Computed values

ordered Al2Se0.5S1.5Te (Cm, #8)
functional: DFT-r2SCAN
volume: 26.5 Å³ per atom

ordered Ta0.125Nb0.875N (P-6m2, #187)
functional: r²SCAN+D3(BJ)+SOC
volume: 10.5 Å³ per atom

Zn2MgSe3 (P3m1, #156)
functional: DFT-PBEsol
volume: 23.6 Å³ per atom

Au2Pd2V (I4/mmm, #139)
functional: DFT-r2SCAN
volume: 15.6 Å³ per atom

PtYbGe (Pnma, #62)
functional: r²SCAN+D3(BJ)-ATM
volume: 18.9 Å³ per atom

RbNaCuSb (P21/m)
functional: MACE-MPA-0 (machine-learned potential)
volume: 29.8 Å³ per atom

CoFe6 (I4/mmm, #139)
functional: EAM (force field)
volume: 11.6 Å³ per atom

wurtz-stannite copper zinc silicon sulfide
functional: DFT-PBEsol
volume: 17.6 Å³ per atom
experiment: volume = 18.26 Å³/atom (296 K, diffraction)

BeHg3Te3S (R3m)
functional: DFT-PBEsol
volume: 28.5 Å³ per atom

Sc5SbSe5 (C2/m, #12)
functional: DFT-r2SCAN
volume: 23.0 Å³ per atom

Y6AsSb5 (C2/m, #12)
functional: DFT-PBEsol
volume: 27.8 Å³ per atom

Zn2MgSe2Te (Imm2, #44)
functional: DFT-PBEsol
volume: 25.5 Å³ per atom

AlCrZrC (P-6m2, #187)
functional: DFT-PBEsol
volume: 13.9 Å³ per atom

AlTa5 (P2/m, #10)
functional: DFT-PBEsol
volume: 17.3 Å³ per atom

CuAs2Se (P3m1, #156)
functional: rVV10
volume: 22.5 Å³ per atom

TaVB2 (Pm)
functional: PET-MAD-S 1.6 (machine-learned potential)
volume: 10.2 Å³ per atom

ZrNaRb2OF5 (I4mm, #107)
functional: DFT-r2SCAN
volume: 16.4 Å³ per atom

ordered Ga0.4Al0.6P0.6Sb0.4 (Imm2, #44)
functional: DFT-PBEsol
volume: 23.4 Å³ per atom

Pd2PtHf (I4/mmm, #139)
functional: r²SCAN+D3(BJ)
volume: 15.8 Å³ per atom

ordered Ba0.125Ca0.875Pb2 (Pm, #6)
functional: DFT-HSE06
volume: 32.0 Å³ per atom

Sc6Te3S2 (C2)
functional: DFT-PBEsol
volume: 22.6 Å³ per atom

PdCs2H2 (Pnnm, #58)
functional: DFT-PBEsol
volume: 30.8 Å³ per atom

ordered Si0.5Ge0.5 (P4_122, #91)
functional: GAM
volume: 22.1 Å³ per atom

BiSc3Se6 (P2_1/m, #11)
functional: PET-OMat-S (machine-learned potential)
volume: 24.5 Å³ per atom

Ti4PbCaBa2O12 (Fmm2, #42)
functional: r²SCAN+rVV10
volume: 12.4 Å³ per atom

TaSnO3 (C2, #5)
functional: DFT-r2SCAN
volume: 16.7 Å³ per atom
experiment: TaSnO3 (Pm-3m): volume = 11.68 Å³/atom (diffraction)

CuCo3 (P-6m2, #187)
functional: DFT-PBEsol
volume: 10.6 Å³ per atom

MoW2Se4Te2 (Cm, #8)
functional: rev-vdW-DF2
volume: 22.2 Å³ per atom

GaCaLiF6 (P312, #149)
functional: DFT-r2SCAN
volume: 12.1 Å³ per atom

Pd4Pt (I4/m, #87)
functional: MACE-MPA-0 (machine-learned potential)
volume: 15.4 Å³ per atom

Ga8N2As3PSb2 (C2)
functional: DFT-r2SCAN
volume: 20.1 Å³ per atom

CoRhMnSi (F-43m, #216)
functional: PET-OMat-S (machine-learned potential)
volume: 12.4 Å³ per atom